Relaxed structures from a DFT study of P on O's site in LiNbO3 (R3c)

They can include metastable forms and reference structures, such as a clean host or a free molecule. Learned potentials proposed many of the starting structures, and made any amorphous part.

A periodic cell (Li16Nb16O47P, atomic moments summing to 0.6 μB), relaxed in r2SCAN with forces of up to 0.29 eV/Å left:
80
Lattice="-5.1376 -8.8986 0 -10.2753 0 0 -5.1376 -2.9662 -9.2559" pbc="T T T"
Li -12.827 -7.408 -9.225
Li -7.708 -7.41 -9.25
Li -10.275 -2.976 -9.246
Nb -17.947 -10.378 -8.56
Nb -15.415 -6.028 -8.603
Nb -10.266 -5.927 -8.562
Nb -12.814 -10.438 -8.534
O -14.628 -4.439 -7.811
O -6.693 -2.966 -7.805
O -9.342 -10.609 -7.716
O -14.394 -7.327 -7.688
O -9.246 -7.296 -7.69
O -11.939 -6.173 -7.674
O -6.788 -6.103 -7.676
O -9.598 -4.404 -7.675
O -11.834 -2.876 -7.691
O -14.497 -10.58 -7.649
O -12.091 -8.919 -7.592
O -17.277 -8.848 -7.645
Li -10.125 -8.915 -7.167
Li -12.756 -4.523 -6.97
Li -15.378 -8.904 -6.908
Li -7.725 -4.463 -6.932
Nb -5.003 -3.214 -6.353
Nb -12.823 -7.414 -6.191
Nb -7.718 -7.41 -6.229
Nb -10.318 -2.965 -6.247
P -11.341 -10.301 -5.475
O -13.548 -5.857 -5.369
O -8.388 -5.861 -5.36
O -11.286 -4.351 -5.364
O -6.104 -4.404 -5.362
O -8.657 -3.229 -5.365
O -13.683 -3.143 -5.357
O -16.088 -10.33 -5.329
O -13.91 -8.73 -5.334
O -8.68 -8.738 -5.318
O -16.313 -7.568 -5.329
O -11.195 -7.481 -5.26
Li -15.392 -5.943 -4.589
Li -10.243 -5.885 -4.602
Li -2.611 -1.482 -4.622
Li -8.229 -1.586 -4.509
Nb -15.471 -8.827 -3.904
Nb -12.825 -4.451 -3.908
Nb -7.7 -4.454 -3.924
Nb -10.262 -8.848 -3.827
O -9.515 -7.222 -3.054
O -7.05 -2.861 -3.088
O -6.859 -9.046 -3.032
O -14.724 -7.327 -3.024
O -11.85 -5.794 -3.011
O -6.71 -5.799 -3.021
O -9.367 -4.575 -3.026
O -4.243 -4.62 -3.039
O -12.16 -2.894 -3.048
O -4.158 -1.375 -3.042
O -9.32 -1.305 -3.013
O -11.892 -8.979 -2.883
Li -12.846 -7.381 -2.27
Li -7.683 -7.386 -2.27
Li -5.15 -2.961 -2.345
Li -10.283 -2.941 -2.311
Nb -10.214 -5.949 -1.617
Nb -5.13 -5.913 -1.598
Nb -7.707 -1.472 -1.601
Nb -2.57 -1.487 -1.603
O -10.96 -4.378 -0.751
O -8.687 -2.865 -0.768
O -11.172 -1.675 -0.762
O -13.523 -8.83 -0.731
O -8.413 -8.837 -0.741
O -11.234 -7.277 -0.717
O -6.126 -7.286 -0.737
O -13.731 -6.1 -0.704
O -8.576 -6.099 -0.68
O -5.834 -4.39 -0.724
O -3.564 -2.857 -0.732
O -6.034 -1.68 -0.708
Li -10.265 -0.018 -0.044
